Crystal & Space group & System & Method & Remark & Result & measured \\
\hline
SnS$_{2}$ & R$\bar{3}$m & - & HSEsol & - & theoretical largest eigenvalue gap in the neighborhood of the Fermi level 2.176 eV; theoretical energy of the lowest unoccupied state relative to the highest occupied state 2.176 eV & SnS2 (2H polytype, hexagonal layered, P-3m1): band gap = 2.25 eV (single crystal, 300 K, FTIR optical absorption) \\
calcite-type FeBO$_{3}$ & R$\bar{3}$c & - & DFT-HSE06 & - & theoretical largest eigenvalue gap in the neighborhood of the Fermi level 3.593 eV; theoretical energy of the lowest unoccupied state relative to the highest occupied state 3.593 eV; maximum local spin moment 4.244 μ_B & ordered moment = 4.7 μB (for Fe, at 77 K) \\
double perovskite MgLa$_{2}$ZrO$_{6}$ & - & lanthanum-site barium, on 1 of 8 sublattice sites & DFT-HSE06 & - & theoretical largest eigenvalue gap in the neighborhood of the Fermi level 4.563 eV; theoretical energy of the lowest unoccupied state relative to the highest occupied state 1.388 eV; total spin magnetic moment of the cell 1 μ_B; maximum local spin moment 0.740 μ_B & - \\
SrYAgSe$_{3}$ & C2/m & - & N12-SX & - & theoretical largest eigenvalue gap in the neighborhood of the Fermi level 1.529 eV; theoretical energy of the lowest unoccupied state relative to the highest occupied state 1.529 eV & - \\
Cd2ZnS2Se & P3m1 & neutral Se vacancy, 24-atom cell & DFT-PBEsol & - & theoretical largest eigenvalue gap in the neighborhood of the Fermi level 1.239 eV; theoretical energy of the lowest unoccupied state relative to the highest occupied state 1.239 eV & - \\
Sc$_{2}$S$_{3}$ & Fddd & scandium-site palladium (site 1 of 2), on 1 of 16 sublattice sites & DFT-PBEsol & doubtful & theoretical largest eigenvalue gap in the neighborhood of the Fermi level 0.397 eV & undoped Sc2S3 (Fddd): band gap = 2.8 eV \\
Sc$_{4}$C$_{3}$ & I$\bar{4}$3d & scandium-site antimony, on 1 of 16 sublattice sites & HSEsol & - & theoretical largest eigenvalue gap in the neighborhood of the Fermi level 1.225 eV; theoretical energy of the lowest unoccupied state relative to the highest occupied state 1.225 eV & - \\
BaAgI3 & C2/m & - & DFT-HSE06 & - & theoretical largest eigenvalue gap in the neighborhood of the Fermi level 3.758 eV; theoretical energy of the lowest unoccupied state relative to the highest occupied state 3.758 eV & - \\
ordered PbSe$_{0.625}$Te$_{0.375}$ & C2/m & tellurium-site arsenic (site 1 of 2), on 1 of 9 sublattice sites & DFT-r2SCAN & - & theoretical largest eigenvalue gap in the neighborhood of the Fermi level 0.638 eV; theoretical energy of the lowest unoccupied state relative to the highest occupied state 0.000 eV & - \\
Mg2NF & I41/amd & P substituting for N, 1 in 10 & DFT-HSE06 & - & theoretical largest eigenvalue gap in the neighborhood of the Fermi level 3.252 eV; theoretical energy of the lowest unoccupied state relative to the highest occupied state 3.252 eV & - \\
U$_{2}$SiGeO$_{7}$N & P1 & pair in the close arrangement & DFT-HSE06 & doubtful & theoretical largest eigenvalue gap in the neighborhood of the Fermi level 0.985 eV & - \\
Zn$_{3}$S$_{2}$Se & I$\bar{4}$m2 & neutral antisite sulfur on the selenium sublattice, cell size N$_{atoms}$ = 30 & DFT-HSE06 & - & theoretical largest eigenvalue gap in the neighborhood of the Fermi level 2.892 eV; theoretical energy of the lowest unoccupied state relative to the highest occupied state 2.892 eV & - \\